cubic MgScAu2 in Fm-3m by SOGGA → mean atomic volume 18 Å³ per atom
hcp Al in P63/mmc by HISS → mean atomic volume 16 Å³ per atom [measured: Al (Fm-3m): volume = 16.60 Å³/atom (diffraction)]